{"compound": "cubic antiperovskite Sr₃SnO", "system": "S_{O}, 1 in 7", "method": "HISS+SOC", "theoretical maximum bandgap in the neighbourhood of the Fermi energy [eV]": 0.203, "theoretical energy gap between occupied and unoccupied states [eV]": 0.203}
{"compound": "hexagonal ZrRu₆P₄", "space_group": "P6̄m2, no. 187", "system": "V_{Ru}⁰ (4-fold site), 33-atom cell", "method": "PBEsol", "mean density of states in a window of roughly ±0.4 eV centred on EF [states/eV per atom]": 0.455}
{"compound": "tetragonal Sr₂MgRhO₆(100) surface", "space_group": "I4/m, no. 87", "system": "8.3 Å film", "method": "PBEsol", "remark": "not the ground state; doubtful", "total magnetic moment per atom [Bohr magnetons per atom]": 0.16}
{"compound": "monoclinic tribarium tungstate(010) surface", "space_group": "C2/m, no. 12", "system": "12.1 Å film", "method": "r²SCAN", "theoretical VBM–CBM gap [eV]": 3.16}
{"compound": "SbTeCl", "space_group": "P3m1", "system": "sheet, 1 layer", "method": "rVV10", "theoretical min. direct gap [eV]": 1.849}
{"compound": "cubic Fr₂WF₆", "space_group": "Fm3̄m, no. 225", "system": "V_{Fr}⁰, 36-atom cell", "method": "TM", "remark": "doubtful: the average over energy may be far from the value at the Fermi level itself, and can even change the other way", "mean density of states in a window of roughly ±0.4 eV centred on EF [states/eV per atom]": 0.960}
{"compound": "monoclinic IrPS₃Se", "space_group": "C2/m, no. 12", "system": "two-dimensional crystal, 1 layer", "method": "HSE06+D3", "mean distance to the closest neighbouring atom [Å]": 2.132, "thickness t measured between outermost atomic centres [Å]": 3.349, "lattice parameter a [Å]": 7.394, "length of lattice vector b [Å]": 11.34}
{"compound": "monoclinic Sr₂Ag₂Zn", "space_group": "C2/m, no. 12", "method": "PBEsol", "ΘD (elastic) [K]": 187.8}
{"compound": "orthorhombic HfTi₃C₂N₂", "space_group": "Pmmm, no. 47", "system": "V_{Hf}⁰, 32-atom cell, from the pure elements", "method": "rev-vdW-DF2", "remark": "doubtful: it includes the strain energy of another functional's geometry", "formation energy E_f [eV]": 7.21}
{"compound": "Y6Ga2Al", "space_group": "P-62m", "system": "(10-10) surface, 13.5 Å film", "method": "HSE06", "mean density of states in a window of roughly ±0.2 eV centred on EF [states/eV per atom]": 0.834}
{"compound": "tetragonal magnesium sulphide(100) surface", "space_group": "P4₂/mnm, no. 136", "system": "10.2 Å film", "method": "HSE12", "remark": "doubtful: it includes the strain energy of another functional's geometry", "surface energy γ [J/m^2]": 0.44}
{"compound": "orthorhombic Bi₆O₃GeS₅", "space_group": "Cmme, no. 67", "system": "middle pair", "method": "r²SCAN", "remark": "doubtful: it includes the strain energy of another functional's geometry", "binding energy Eb of the defect pair (negative for attraction) [eV]": 0.166}
{"compound": "trigonal Mg₆PtAg₂", "space_group": "P3̄m1, no. 164", "method": "PBEsol", "atomic volume [Å³/atom]": 18.4}
{"compound": "monoclinic Na₃InSb₂", "space_group": "P2₁/c, no. 14", "system": "Sn_{Sb} (site 3 of 4), 1 in 16", "method": "N12", "remark": "doubtful", "net spin magnetic moment per cell [μB]": 0.319, "largest single-site spin moment (m_max) [μB]": 0.046}
{"compound": "monoclinic RuSeTe(100) surface", "space_group": "P2₁/c, no. 14", "system": "12.3 Å film", "method": "LAK", "electron affinity χ [eV]": 3.87}
{"compound": "davemaoite (calcium metasilicate)", "space_group": "Pm3̄m, no. 221", "system": "Pd_{Si}, 25% Pd", "method": "HSE06", "lattice parameter a [Å]": 3.645, "average bond length at the dopant site (6 nearest neighbors) [Å]": 1.917, "volume change per atom [%]": 6.695}
{"compound": "BaSbGaS4", "space_group": "P21/m", "system": "neutral S vacancy (site 3 of 3), 28-atom cell, from the pure elements", "method": "LDA", "remark": "doubtful: it includes the strain energy of another functional's geometry", "formation energy E_f [eV]": 1.78}
{"compound": "tetragonal Sr₂CaAu₂(100) surface", "space_group": "P4/mbm, no. 127", "system": "12.1 Å film", "method": "r²SCAN", "remark": "doubtful: it includes the strain energy of another functional's geometry", "surface energy γ [J/m^2]": 0.67}
{"compound": "orthorhombic Cu₇Zn₂Ga₂", "space_group": "Imm2, no. 44", "method": "PBEsol", "atomic volume [Å³/atom]": 12.6}
{"compound": "tetragonal Tb₂BiO₂", "space_group": "I4/mmm, no. 139", "method": "r2SCAN+SOC", "mean density of states in a window of roughly ±0.2 eV centred on EF [states/eV per atom]": 1.268, "largest single-site spin moment (m_max) [μB]": 5.760, "maximum absolute local orbital moment [μB]": 0.224}
{"compound": "monoclinic AsS₂", "space_group": "P2₁, no. 4", "method": "HSE06", "remark": "doubtful: it includes the strain energy of another functional's geometry", "ΔEf [eV atom⁻¹]": -0.09}
{"compound": "lutetium cobaltite perovskite(100) surface", "space_group": "Pnma, no. 62", "system": "8.1 Å film", "method": "r²SCAN", "electron affinity χ [eV]": 4.75}
{"compound": "L12 Pd₃Sn", "system": "Bi_{Pd}, 1 in 24", "method": "PBEsol", "theoretical energy gap between occupied and unoccupied states [eV]": 0.000}
{"compound": "YSb4Te7", "space_group": "P-3m1", "system": "Mn substituting for Sb (6-fold site), 1 in 12", "method": "PET-OMat-S (machine-learned potential)", "remark": "doubtful: it includes the strain energy of another functional's geometry", "energy of substitution [eV]": -0.15}
{"compound": "tetragonal Au₂Cu₂Sn(100) surface", "space_group": "P4/mbm, no. 127", "system": "13.8 Å film", "method": "PBEsol", "surface energy γ [J/m^2]": 1.11}
{"compound": "orthorhombic Ag₂SnTiS₄(010) surface", "space_group": "Pmn2₁, no. 31", "system": "13.1 Å film", "method": "HISS", "remark": "doubtful: it includes the strain energy of another functional's geometry", "surface energy γ [J/m^2]": 0.14}
{"compound": "Sr2CuGaO3S", "space_group": "P4/nmm", "system": "(100) surface, 7.7 Å film", "expt.": "bulk Sr2CuGaO3S (P4/nmm): band gap 2.43 eV (powder, diffuse reflectance)", "method": "HSE12", "theoretical min. direct gap [eV]": 1.592}
{"compound": "cubic VMnFeGa(110) surface", "space_group": "F4̄3m, no. 216", "system": "4.0 Å film", "method": "BEEF-vdW", "remark": "doubtful", "work function φ [eV]": 4.48}
{"compound": "trigonal Rh₂Cu", "space_group": "P3̄m1, no. 164", "system": "Cu_{Rh}⁰, 27-atom cell", "method": "HSE06", "mean density of states in a window of roughly ±0.4 eV centred on EF [states/eV per atom]": 0.750}
{"compound": "β-GaSe", "space_group": "P63/mmc", "system": "Fe substituting for Se, 1 in 16", "method": "PBEsol+DMFT", "highest long-lived on-site d-electron moment in the paramagnetic (PM) phase [μB]": 3.850, "maximum short-time (τ = 0) d-shell moment [μB]": 3.926}
{"compound": "tetragonal La₆SnSb", "space_group": "P4/mmm, no. 123", "method": "r²SCAN", "lattice parameter a [Å]": 5.023, "c lattice constant [Å]": 10.04}
{"compound": "tetragonal Rh₃Cu(100) surface", "space_group": "I4/mmm, no. 139", "system": "5.6 Å film", "method": "r²SCAN", "work function φ [eV]": 4.90}